- nickeline (NiAs): DFT (PBE) a-axis lattice constant 3.647 Å, lattice parameter c 5.047 Å, calculated density 7.632 g/cc, mean nearest-neighbour (NN) spacing 2.455 Å, minimum first-shell distance around Ni 2.455 Å, longest Ni bond length in the first coordination shell 2.523 Å [experimental value: a = 3.61, c = 5.03 Å (NiAs type, composition may deviate from nominal), density 7.78 g/cm³ (nickeline, from specific gravity)]
- Fe₅CoNi₄ (C2/m), [010], [001] shear strain component = +6.75%: DFT (PBE) magnetic moment per atom 1.71 μB per atom
- InSbSeTe2, sheet, -1% biaxial strain in its plane: LAK (remark: doubtful: the k-points may have missed a band edge, or a crossing of bands) calculated energy band gap 0.82 eV
- MgHgS2 (R3m): MACE-MPA-0 (machine-learned potential) minimum optical phonon frequency ω_min at the Γ point (imaginary modes negative) 49.02 cm⁻¹
- NbMoS₂Se₂ (P6̄m2), +3% (0001) biaxial strain, out-of-plane dimension fixed: rev-vdW-DF2 DOS within ~0.2 eV of E_F 0.537 states/eV per atom, energy relative to the unstrained structure 22.91 meV atom⁻¹, average in-plane stress (σ_xx + σ_yy)/2 (tensile > 0) 6.027 GPa
- CsMgI₃ (P6₃/mmc): DFT (PBEsol) directionally averaged hole effective mass (harmonic mean) 0.783 m0
- ScFeGe (P6̄2m), without spin polarization: DFT (PBE) DOS within ~0.4 eV of E_F 0.837 states/eV per atom
- CdIn₂Se₄ (P4̄2m): DFT (PBEsol) average volume per atom 28.3 Å^3/atom
- Li₈SrCdB₄O₁₂ (P2/m): MACE-MPA-0 (machine-learned potential) formation energy per atom -2.40 eV/atom
- BaSrF4 (P4/mmm): PET-MAD-S 1.6 (machine-learned potential) minimum optical phonon frequency ω_min at the Γ point (imaginary modes negative) 111.0 cm⁻¹
- Li₈GeO₆ (P6₃cm), uniaxially strained by +1% along [11̄00]: DFT (PBEsol) average volume per atom 9.3 Å^3/atom [experimental value: unstrained Li8GeO6 (P63cm): volume 9.37 Å³/atom (diffraction)]
- cubic HfO₂: GW (G0W0 from PBEsol) calculated direct gap E_g,dir 5.185 eV [experimental value: HfO2 (monoclinic, P21/c): smallest direct gap 5.61 eV (powder, 300 K, diffuse reflectance)]
- MgCd₂HgTe₄ (Amm2): DFT (PBE) (remark: without LO-TO splitting) maximum zone-center phonon frequency (no LO-TO splitting) 239 cm⁻¹
- Hf₂Zr₃O₁₀ (R3̄m), ε_biax = +3% in the (0001) plane: DFT (PBEsol) directionally averaged hole effective mass (harmonic mean) 0.711 m0, energy relative to the unstrained structure 17.15 meV atom⁻¹, average in-plane stress (σ_xx + σ_yy)/2 (tensile > 0) 8.502 GPa
- Li₂I₃ (R3̄c), under 8 GPa pressure: DFT (PBE) DOS within ~0.2 eV of E_F 0.533 states/eV per atom
- As₂TaNbO₈ (Pm): SevenNet-0 (machine-learned potential) formation energy per atom -1.90 eV/atom
- BiTaS₂ (R3̄m): PET-OMAD-S (machine-learned potential) c44 16.76 GPa, ν_H 0.338, isotropic aggregate V_P 3.812 km/s, polycrystalline transverse sound velocity 1.886 km/s, Debye temperature from elastic constants 234.7 K
- GaAl₂N₃ (P3m1), P3m1 ordering, 17% unlike pairs: DFT-LDA formation energy per atom -1.43 eV/atom
- PtCuOSe (R3m): DFT (PBEsol) DOS within ~0.2 eV of E_F 0.640 states/eV per atom, Fermi-surface average of v_F 3.797 10⁵ m/s
- TaReSe₄ (P2/m): DFT-LDA DOS within ~0.2 eV of E_F 0.333 states/eV per atom
- hexagonal-diamond Ge, -3% (0001) biaxial strain, out-of-plane dimension fixed: GFN1-xTB (tight binding) minimum optical phonon frequency ω_min at the Γ point (imaginary modes negative) 40.60 cm⁻¹
- GeSiO₄ (P321), ε_biax = +2% in the (0001) plane: HSE06@PBE calculated direct gap E_g,dir 5.811 eV
- Zr₂V₂WRe (C2/m): DFT (PBEsol) a-axis lattice constant 8.978 Å, lattice parameter b 5.233 Å, lattice parameter c 5.216 Å, calculated density 10.79 g/cc, mean nearest-neighbour (NN) spacing 2.747 Å, angle β between the conventional lattice vectors a and c 124.7 deg
- PtPdSnSi (Pmc2₁), ε_biax = -1% in the (010) plane: DFT (PBEsol) DOS within ~0.2 eV of E_F 0.255 states/eV per atom, energy relative to the unstrained structure 2.025 meV atom⁻¹, average in-plane stress (σ_xx + σ_yy)/2 (tensile > 0) -1.858 GPa